Calculated properties

optB88-vdW gives ordered MgS0.5Se0.5 (space group No. 166) an average volume per atom of 20 Å³/atom.
r2SCAN+D3(BJ) gives Mo3SSe4Te (space group Cm) (-1.2% biaxial strain in the (100) plane) a calculated energy gap of 0.9 eV.
HSE12 predicts that V6RhNi (space group No. 200) has a calculated energy gap of 0.0 eV.
RPA@r2SCAN predicts that NbRhNi (space group No. 107) has an E_f of -0.3 eV per atom.
mBEEF gives Sr3OSe2 (space group No. 164) an average volume per atom of 26 Å³/atom.
DFT-PBEsol predicts that Nb6V (space group C2/m) (remark: without LO-TO splitting) has a highest Γ-point phonon frequency of 213 cm^-1.
hybrid DFT (HSE06) predicts that 8H-carborundum (ε_[1-100] = -1.5%, uniaxial) has a calculated direct gap Eg,dir of 3.840 eV. Experiment gives unstrained SiC (cubic, F-43m) a smallest direct gap of 6.0 eV (300 K).
DFT (LDA) gives 1T-platinum disulphide (shear strain of +1.12% between the [1-100] and [0001] directions) (remark: doubtful: it relaxed to a cell whose proportions differ from the given one's by over 8%; without LO-TO splitting) a highest Γ-point phonon frequency of 338 cm^-1. In experiments on PtS2 (P-3m1), the highest zone-centre phonon is 343 cm⁻¹ (film, Raman).